DFT results

formula, space group, system, lab value, functional, average volume per atom [Å3/atom]
SrAg4Zn, P-6m2, -, -, r2SCAN+SOC, 21.1
Sr2La2NiW2O12, R-3m, at a pressure of 20 GPa, -, r2SCAN, 11.3
Zr7In, Cmmm, at a pressure of 3 GPa, -, PBEsol, 21.4
Au3Ge, Imm2, -, -, rMS-RPBEl, 17.9
Nb2CoAl3, Cmmm, -, -, MACE-MPA-0 (machine-learned potential), 15.4
MoB, I41/amd, -4.5% uniaxial strain along [001], unstrained MoB (I41/amd): volume = 10.23 Å³/atom (diffraction), PBEsol, 9.9
SnSi7, P-4m2, -, -, r2SCAN, 21.7
C10H10Br6IN2P, C2/m, at 2 GPa, -, r2SCAN+D4, 14.3
Sc2NiIn8, P4/mmm, -, -, SG4, 21.2
CH4N2Se, Pmc21, at a pressure of 2 GPa, -, HSE06+D3, 10.4
Pt5Ag, P4/mmm, -, -, HSE06, 15.5
K2LaYO4, P2/m, -, -, r2SCAN, 17.3
C4H7BrINTe2, Cc, -, -, r2SCAN, 16.7
YbAu2, Fd-3m, -, YbAu2 (I4/mmm): volume = 19.53 Å³/atom (diffraction), r2SCAN, 20.4
CuCoSnSe4, Imma, ε_biax = +3% in the (001) plane, -, PET-OMAD-S (machine-learned potential), 20.9
LiCdI3, C2/m, +1.6% uniaxial strain along [100], -, rev-vdW-DF2, 37.6